How well do first-principles methods describe C5H8BrIN2OS (P-1)?

Volume. Calculations give 12.89 Å³/atom with HSE06+D3(BJ), 12.9 Å³/atom with rVV10, 12.86 Å³/atom with SevenNet-l3i5+D3(BJ) (machine-learned potential), 12.96 Å³/atom with r2SCAN+D3(BJ) and 12.79 Å³/atom with r2SCAN+rVV10. Experiment gives 13.41 Å³/atom (294 K, diffraction).